Simulation summary

Formula	Symmetry	Case	experimental value	Functional	Remark	Result
NiMoO₃	R3̄	+2% biaxial strain in the (0001) plane	-	DFT (PBEsol)	without LO-TO splitting	top zone-centre optical mode 606 cm^-1
NaAlS₂	P4̄m2	-	-	GAM	-	computed E_g^dir 2.836 eV
Zn₂HfO₄	C2/m	+1% biaxial strain in the (010) plane	-	HSE06+BSE	-	refractive index at 589 nm including excitonic effects 2.053
Pb₂Ge₃SeTe₄	Imm2	-	-	DFT (PBEsol)	-	volume per atom 28.3 A^3/atom
SnGeSe4	C2/m	-1.5% biaxial strain in the (100) plane	-	r²SCAN+D3(BJ)	-	longest Se bond length in the first coordination shell 2.673 angstrom; perpendicular strain ε_⊥ along the (100) normal 1.208 %
Sr3Ga2SnSi	Imm2	-	-	DFT (PBEsol)	-	frequency of the lowest Γ-point optical mode (negative values denote imaginary frequencies) 57.22 cm^-1
Li₃MoO₃F₃	R3	+2% biaxial strain in the (0001) plane, other dimensions held	-	mTASK	-	computed bandgap 5.25 eV
Lu₄HfZrN₆	C2/m	-	-	r²SCAN+SOC	doubtful: it includes the strain energy of another functional's geometry	formation enthalpy -2.06 eV per atom
ordered CdS₀.₅Se₀.₅	I4₁/amd	-0.75% biaxial strain in the (001) plane	-	r2SCAN meta-GGA	-	strain-induced change in total energy 1.071 meV atom⁻¹; avg. in-plane stress (+ = tension) -1.078 GPa
TiGeO₄	I4̄m2	1 + 1 superlattice	-	DFT-LDA	-	computed bandgap 2.36 eV
In₄BP₅	R3m	-	-	PET-OMat-S (machine-learned potential)	-	incompressibility 65 GPa
Sc₂SbBi	P6₃/mmc	-	-	r2SCAN meta-GGA	without LO-TO splitting	top zone-centre optical mode 252 cm^-1
ScZn₂GaAl	Imm2	on the lattice of LaZn2GaAl	-	r2SCAN meta-GGA	-	frequency of the lowest Γ-point optical mode (negative values denote imaginary frequencies) 48.06 cm^-1
Ag₂ZnBr₄	I4̄	-	-	optB88-vdW	-	formation enthalpy -0.83 eV per atom
Cu₂CrScO₄	C2/m	-	-	DFT (PBEsol)	-	volumetric mass density 5.150 g/cm³; avg. NN distance r_NN 1.874 angstrom; lattice constant a 5.327 angstrom; unit cell dimension b 3.091 angstrom; cell length c 11.28 angstrom; β angle of the conventional unit cell 90.10 °
ordered Cd₀.₄Zn₀.₆O	I4̄m2	-	-	r2SCAN meta-GGA	-	volumetric mass density 6.199 g/cm³; avg. NN distance r_NN 2.022 angstrom; lattice constant a 3.334 angstrom; cell length c 24.15 angstrom; mean distance d_avg of the 4 nearest atoms from the O site 2.063 angstrom
MnGaGe	P4/nmm	-2.4% biaxial strain in the (100) plane	unstrained MnGaGe (P4/nmm): net moment = 0.553 μB/atom (at 4.2 K, from the saturation magnetisation)	r2SCAN meta-GGA	-	net spin moment 0.96 μ_B/atom
Al2Cu	C2/c	-	-	r2SCAN meta-GGA	-	density of states N(E) averaged over approximately E_F ± 0.2 eV 0.320 states/eV per atom; direction-averaged ω_p 9.360 eV; directionally averaged resistivity–mean free path product 6.943 10⁻¹⁶ Ω m²
VWP₂	Imm2	-	-	PET-MAD-S 1.6 (machine-learned potential)	-	incompressibility 200 GPa
Cd₂Mg₂STe₂Se	Amm2	-	-	r2SCAN meta-GGA	-	relative permittivity ε_r (electronic contribution, averaged over directions) 5.559; direction-averaged n(0) 2.358
TiPdGe	P6̄2m	-	volume = 15.52 Å³/atom (293 K, diffraction)	r2SCAN meta-GGA	-	volume per atom 15.5 A^3/atom
Na₂PbSe₂O₈	R3̄m	-	-	mBJ	-	electron effective mass m* 0.58 m₀
CuAgCdSnS4	I-4	-	-	MACE-MPA-0 (machine-learned potential)	-	G_VRH 17.08 GPa; Hill-averaged Young's modulus 46.36 GPa; frequency of the highest optical mode at Γ in the computed cell 308.1 cm^-1; mixing energy relative to Cu₂CdSnS₄ and Ag₂CdSnS₄ in the I4̄2m structure -1.232 meV atom⁻¹; Voigt-Reuss-Hill Poisson ratio ν_VRH 0.357; longitudinal wave speed c_L in a polycrystal 4.045 km/s
CoAlGe	P4/nmm	-1% biaxial strain in the (110) plane	-	r2SCAN meta-GGA	-	lattice constant a 3.918 angstrom; cell length c 5.426 angstrom; volumetric mass density 6.322 g/cm³; avg. NN distance r_NN 2.439 angstrom; minimum first-shell coordination distance d_min of Al 2.456 angstrom; longest Al bond length in the first coordination shell 2.921 angstrom